Calculated properties

The (100) surface of YAgSe2 [P-421m] (13.2 Å film) was studied in r2SCAN+rVV10, where its theoretical band gap equals 1.74 eV.
Within GW (G0W0 from PBEsol), orthorhombic Ti₃SnO₈ [No. 71] is found to have a theoretical band gap of 3.28 eV.
Within DFT-PBEsol, the rhombohedral CaZn (112̄0) surface [No. 166] (d_slab = 4.3 Å) is found to have a theoretical band gap of 0.00 eV.
Within DFT-HSE06, the monoclinic La₃Ni₇Cu₂ (100) surface [No. 12] (d_slab = 12.3 Å) is found to have a theoretical band gap of 0.00 eV.
Within DFT-PBEsol, a (010) slab of monoclinic iron(II) tantalate (FeTa₂O₆) [No. 12] (d_slab = 5.6 Å) is found to have a theoretical band gap of 0.00 eV.
the trigonal MgLaNi₂Si₂ (112̄0) surface [No. 164] (d_slab = 8.2 Å) was studied in DFT-r2SCAN, where its theoretical band gap equals 0.00 eV.
Within DFT (LDA), the NiAs-type cobalt(II) sulfide (101̄0) surface (d_slab = 5.7 Å) is found to have a theoretical band gap of 0.00 eV.
tetragonal Zr₂PtSi₂ [No. 127] was studied in HISS+SOC, where its theoretical band gap equals 0.00 eV.
GeC [P-6m2] was studied in SG4, where its theoretical band gap equals 0.43 eV.
the rhombohedral V₂CS (112̄0) surface [No. 166] (d_slab = 7.6 Å) was studied in HISS, where its theoretical band gap equals 0.00 eV.
A (101̄0) thin film of Mn₃Sn (roughly 9 angstroms thick) was studied in DFT-HSE06, where its theoretical band gap equals 0.00 eV.
Within HSE12s, Ta2NbMo5 [I4/mmm] is found to have a theoretical band gap of 0.00 eV.
Within HSE06+D3, a two-dimensional structure of rhombohedral nickel dioxide (NiO₂) [No. 166] (4 monolayers) is found to have a theoretical band gap of 2.76 eV.
Within HSEsol, the orthorhombic Ta₅W₆Mo (001) surface [No. 71] (d_slab = 20.3 Å) is found to have a theoretical band gap of 0.00 eV.
Within DFT (LDA), the hexagonal Y₃PtAu₂In₃ (101̄0) surface [No. 189] (d_slab = 13.3 Å) is found to have a theoretical band gap of 0.00 eV.
Within GW (G0W0 from r2SCAN), a two-dimensional structure of rhombohedral platinum disulfide (PtS₂) [No. 166] (1-layer-thick film) is found to have a theoretical band gap of 3.27 eV. As measured, PtS2 (P-3m1) has an optical gap of 1.6 eV (nanostructure, 1 layer).
cubic Rb₂NbI₆ [No. 225] was studied in PBEsol+DMFT, where its theoretical band gap equals 0.00 eV.
The (110) surface of MgZrIrIn [F-43m] (6.9 Å film) was studied in HSE12s, where its theoretical band gap equals 0.00 eV.
the monoclinic Y₆AuSe₅ (010) surface [No. 12] (d_slab = 12.1 Å) was studied in DFT-HSE06, where its theoretical band gap equals 0.00 eV.
the tetragonal MgRh₄Ge₆ (001) surface [No. 121] (d_slab = 9.0 Å) was studied in r2SCAN+SOC, where its theoretical band gap equals 0.00 eV.
Within vdW-DF3-opt2, trigonal HfPt₂O₆ [No. 162] is found to have a theoretical band gap of 1.63 eV.
monoclinic Ag₄SiGeSe₂Te₄ [No. 8] was studied in GW (G0W0 from r2SCAN), where its theoretical band gap equals 0.76 eV.
the trigonal YScCu₂O₄ (112̄0) surface [No. 164] (d_slab = 8.4 Å) was studied in DFT-HSE06, where its theoretical band gap equals 3.35 eV.
Within HISS, the rhombohedral NiPbF₆ (101̄0) surface [No. 148] (d_slab = 4.5 Å) is found to have a theoretical band gap of 4.46 eV.